How well do first-principles methods describe PVO4 (Cmcm)?

Volume. In the lab it is 10.65 Å³/atom (diffraction). Calculations give 10.06 Å³/atom with HSE06 hybrid DFT, 10.16 Å³/atom with DFT (PBEsol), 10.42 Å³/atom with MACE-MPA-0 (machine-learned potential) and 10.12 Å³/atom with r2SCAN meta-GGA.